gamma′-Fe4C by PBE => ΔHf 0.1 eV atom⁻¹
ordered Hf0.25Ti0.75O2 in Immm, No. 71 by PBE => theoretical minimum direct band gap 2.014 eV
L12 Fe3Al in Pm-3m, No. 221, ISPIN = 1 by PBEsol => unit-cell parameter a 3.524 angstrom, D_calc 7.383 g cm⁻³, average nearest-neighbor distance 2.492 angstrom [experiment: Fe3Al (Fm-3m): density = 6.7 g/cm³]
ZrSi in Cmmm by PBEsol => near-Fermi-level density of states (DOS, window half-width ≈ 0.2 eV) 0.461 states/eV per atom, energy relative to the Pnma phase 383.6 meV atom⁻¹
3R-GaSe by r2SCAN+D3(BJ) => volume per atom 25 Å³/atom [experiment: GaSe (P63/mmc): volume = 24.24 Å³/atom (diffraction)]
PtPd3 in P-6m2, No. 187, under 2 GPa by LDA => unit-cell parameter a 2.703 angstrom, lattice constant c 17.94 angstrom, D_calc 15.04 g cm⁻³, average nearest-neighbor distance 2.703 angstrom, avg. NN distance at the Pt site (12 neighbors) 2.725 angstrom
ordered BiIn0.5Ga0.5O3 in P-6m2, No. 187, under 3 GPa by PBEsol => unit-cell parameter a 3.650 angstrom, lattice constant c 12.20 angstrom, D_calc 8.241 g cm⁻³, average nearest-neighbor distance 2.079 angstrom, minimum first-shell distance around In 2.106 angstrom, d_max from In to its first coordination shell 2.107 angstrom
ordered Hg0.5Zn0.5Te in R3m, No. 160 by PBE (remark: doubtful: the gap is so narrow that the bands may be crossed or inverted) => theoretical minimum direct band gap 0.030 eV
Cu2GaScO4 in P-3m1 by WC (remark: doubtful: it includes the strain energy of another functional's geometry) => ΔHf -1.9 eV atom⁻¹
cubic perovskite KMnF3 in Pm-3m, No. 221 by PBEsol => largest local magnetic moment (spin contribution) 4.389 Bohr magnetons [experiment: ordered moment = 5.1 μB (perovskite, for Mn, neutron diffraction)]
K2SbBiO6 in P4/mmm, No. 123, under 4 GPa by revTPSS => near-Fermi-level density of states (DOS, window half-width ≈ 0.2 eV) 0.215 states/eV per atom
ordered Hf0.5Zr0.5F4 in C222, No. 21 by PBE+D3(BJ) => ΔHf -3.7 eV atom⁻¹
calcite-type FeBO3 in R-3c, No. 167 by AM05 (remark: not the ground state) => near-Fermi-level density of states (DOS, window half-width ≈ 0.2 eV) 0.641 states/eV per atom, spin polarization P close to the Fermi level -27.72 %, largest local magnetic moment (spin contribution) 3.888 Bohr magnetons [experiment: ordered moment = 4.7 μB (for Fe, 77 K)]
NbVN2 in Pmm2, No. 25 by PET-OMAD-S (machine-learned potential) => ΔHf -1.3 eV atom⁻¹
WO3 in P-42_1m, No. 113 by r2SCAN+rVV10 => ΔHf -2.3 eV atom⁻¹ [experiment: WO3 (monoclinic, P21/c): formation enthalpy = -2.184 eV/atom (298 K)]
Zr4Al3C6 in P6_3/mmc, No. 194 by PBEsol => volume per atom 12 Å³/atom
YInAlN3 in P3m1, No. 156, under biaxial strain of -3% in the (0001) plane, other dimensions fixed by PBEsol => theoretical band gap 1.3 eV
ilmenite NaBiO3 by PBEsol => theoretical band gap 1.2 eV [experiment: band gap = 2.53 eV]
Ag2Co2Ge2O7 in Ama2, No. 40 by r2SCAN => largest local magnetic moment (spin contribution) 2.620 Bohr magnetons
SrTlMn2F7 in Imma, No. 74 by PBE+U => net magnetization 0.0 μ_B/atom
ordered NaBiS1.5Se0.5 in Imm2, No. 44, -2.4% [010] uniaxial strain by PBE => d_max from Na to its first coordination shell 3.226 angstrom, average transverse strain 0.490 %
Ba2OSe in P3m1, No. 156, same cell size and shape as Ba2OTe by PBE (remark: doubtful) => directionally averaged hole effective mass (harmonic mean) 3.032 m0
GeSc2Se2Te2 in I-4m2, No. 119 by r2SCAN => volume per atom 27 Å³/atom
MoVTe4 in P-6m2, No. 187 by WC => net magnetization 0.1 μ_B/atom